With r2SCAN meta-GGA, we obtain for InRb₂Br₄Cl (I4mm) a volume of 37.7 Å³ per atom.
Calculations on Sn₂CuTe₃ (Immm) with r2SCAN meta-GGA yield a volume of 27.7 Å³ per atom.
Calculations on Ni₄PtFe (C2/m) with DFT (PBEsol) yield a volume of 11.4 Å³ per atom.
Calculations on GeSc2Te4 (I-4m2) with DFT-LDA yield a volume of 27.6 Å³ per atom.
Calculations on TiMg₆O₈ (Fm3̄m) with PET-OMAD-S (machine-learned potential) yield a volume of 10.0 Å³ per atom.
Calculations on NiPb₂O₃F (P4/nmm) with DFT (PBEsol) (remark: doubtful) yield a volume of 13.7 Å³ per atom.
With PET-OMat-S (machine-learned potential), we obtain for MgMnRu4Ga2 (P4/mmm) a volume of 13.9 Å³ per atom.
With CHGNet 0.3.0 (machine-learned potential), we obtain for Mn3IrRhS8 (Cm) (at 4 GPa) a volume of 15.6 Å³ per atom.
Calculations on Hf6PtAl2 (P-62m) (+1.6% uniaxial strain along [1-100]) with SevenNet-l3i5 (machine-learned potential) yield a volume of 20.4 Å³ per atom.
With DFT (PBEsol), we obtain for CuNi2AuIn2 (Cmmm) (+3% uniaxial strain along [001]) a volume of 17.0 Å³ per atom.
With HISS, we obtain for silver bifluoride (AgHF₂) (P6₃/mmc) a volume of 14.4 Å³ per atom.
Calculations on Sb₃AsN₁₂ (R3m) with rev-vdW-DF2 yield a volume of 16.4 Å³ per atom.
Calculations on Ba₆SbP₅ (P31m) with PET-OMat-S (machine-learned potential) yield a volume of 35.7 Å³ per atom.
Calculations on CoWTaTi (F4̄3m) with r2SCAN meta-GGA yield a volume of 14.9 Å³ per atom.
With HSE06 hybrid DFT, we obtain for GaAu₂Mg (Fm3̄m) a volume of 17.1 Å³ per atom. When GaAu2Mg (P63/mmc) is measured, the volume is 17.91 Å³/atom (297 K, diffraction).
With r2SCAN meta-GGA, we obtain for Al₄CuZnO₈ (F4̄3m) (at a pressure of 4 GPa) a volume of 9.2 Å³ per atom.